{"compound": "SrScPO", "space_group": "Pmc2₁, No. 26", "system": "neutral O self-interstitial, calculated in a cell of 32 atoms", "method": "DD-RSH-CAM", "theoretical largest eigenvalue gap in the neighborhood of the Fermi level [eV]": 2.801, "theoretical energy of the lowest unoccupied state relative to the highest occupied state [eV]": 2.801}
{"compound": "Rb₂PbSnF₆", "space_group": "R3, No. 146", "system": "substitutional S impurity at the F site (next to 1 Sn), 1 out of 24", "method": "HSE", "remark": "doubtful: a missing or small moment may come from starting with too little spin, or none", "theoretical largest eigenvalue gap in the neighborhood of the Fermi level [eV]": 1.931, "theoretical energy of the lowest unoccupied state relative to the highest occupied state [eV]": 0.000}
{"compound": "antimony trisulfide", "space_group": "P1̄, No. 2", "system": "substitutional Pb impurity at the Sb site (site 3 of 4), 1 out of 16", "method": "HSE06+D3(BJ)", "remark": "doubtful: the cells may differ in a second way, such as a distortion that only some of them made, so their differences needn't come from the stated change", "theoretical largest eigenvalue gap in the neighborhood of the Fermi level [eV]": 1.900, "expt.": "undoped Sb2S3 (Pnma): band gap = 1.7 eV (0 K)"}
{"compound": "Cd₆S₅Se", "space_group": "C222, No. 21", "system": "neutral Se-on-S antisite defect (site 2 of 3), calculated in a cell of 24 atoms", "method": "M06-SX", "theoretical largest eigenvalue gap in the neighborhood of the Fermi level [eV]": 2.004, "theoretical energy of the lowest unoccupied state relative to the highest occupied state [eV]": 2.004}
{"compound": "Zn₂SeTe", "space_group": "I4̄2d, No. 122", "system": "substitutional Br impurity at the Te site, 1 out of 8", "method": "r2SCAN+D3(BJ)+SOC", "theoretical largest eigenvalue gap in the neighborhood of the Fermi level [eV]": 1.487, "theoretical energy of the lowest unoccupied state relative to the highest occupied state [eV]": 0.000, "expt.": "undoped ZnSe0.5Te0.5 (alloy, F-43m): band gap = 2.12 eV"}
{"compound": "B₆P₅Sb", "space_group": "Cm, No. 8", "system": "neutral Cu at an interstitial site, calculated in a cell of 48 atoms", "method": "r²SCAN", "theoretical largest eigenvalue gap in the neighborhood of the Fermi level [eV]": 0.728, "theoretical energy of the lowest unoccupied state relative to the highest occupied state [eV]": 0.000}
{"compound": "MgTiSiO₅", "space_group": "P1, No. 1", "method": "vdW-DF-C09", "theoretical largest eigenvalue gap in the neighborhood of the Fermi level [eV]": 2.846, "theoretical energy of the lowest unoccupied state relative to the highest occupied state [eV]": 2.846}
{"compound": "Te₄O₉", "space_group": "R3̄, No. 148", "system": "substitutional Cr impurity at the Te site (6-fold site), 1 out of 8", "method": "DD-r2SCANH", "theoretical largest eigenvalue gap in the neighborhood of the Fermi level [eV]": 2.790, "theoretical energy of the lowest unoccupied state relative to the highest occupied state [eV]": 2.790}
{"compound": "Ca6Si2O", "space_group": "P21/c", "method": "HSE", "theoretical largest eigenvalue gap in the neighborhood of the Fermi level [eV]": 0.782, "theoretical energy of the lowest unoccupied state relative to the highest occupied state [eV]": 0.782}
{"compound": "Zn₄Se₃Te", "space_group": "I4̄2m, No. 121", "system": "neutral Te self-interstitial, calculated in a cell of 32 atoms", "method": "HSE", "theoretical largest eigenvalue gap in the neighborhood of the Fermi level [eV]": 1.821, "theoretical energy of the lowest unoccupied state relative to the highest occupied state [eV]": 1.821}
{"compound": "Cd₄STe₃", "space_group": "P4̄m2, No. 115", "method": "HISS", "theoretical largest eigenvalue gap in the neighborhood of the Fermi level [eV]": 1.752, "theoretical energy of the lowest unoccupied state relative to the highest occupied state [eV]": 1.752}
{"compound": "PbTi₂O₅", "space_group": "Pmmn, No. 59", "system": "neutral Ti vacancy, calculated in a cell of 32 atoms", "method": "r²SCAN", "remark": "doubtful", "theoretical largest eigenvalue gap in the neighborhood of the Fermi level [eV]": 0.930}
{"compound": "SrIn₂SnO₆", "space_group": "R3, No. 146", "method": "PBEsol+D3(BJ)", "theoretical largest eigenvalue gap in the neighborhood of the Fermi level [eV]": 1.393, "theoretical energy of the lowest unoccupied state relative to the highest occupied state [eV]": 1.393}
{"compound": "Sc₇NiCl₁₂", "space_group": "R3̄, No. 148", "system": "neutral Sc vacancy (next to 5 Cl and 1 Ni), calculated in a cell of 40 atoms", "method": "r2SCANh", "remark": "doubtful", "theoretical largest eigenvalue gap in the neighborhood of the Fermi level [eV]": 0.369, "theoretical energy of the lowest unoccupied state relative to the highest occupied state [eV]": 0.241}
{"compound": "rutile germanium dioxide", "system": "substitutional Co impurity at the Ge site, 1 out of 8", "method": "DD-RSH-CAM", "remark": "doubtful", "theoretical largest eigenvalue gap in the neighborhood of the Fermi level [eV]": 3.042, "expt.": "undoped GeO2 (rutile, P42/mnm): band gap = 4.68 eV (10 K, optical absorption)"}
{"compound": "In₈TeS₂Se₅", "space_group": "P3m1, No. 156", "system": "neutral In vacancy (site 7 of 8), calculated in a cell of 48 atoms", "method": "HSE06+D3(BJ)", "remark": "doubtful: the run may have ended in a false, metastable or unconverged electronic or spin state", "theoretical largest eigenvalue gap in the neighborhood of the Fermi level [eV]": 0.803, "theoretical energy of the lowest unoccupied state relative to the highest occupied state [eV]": 0.000}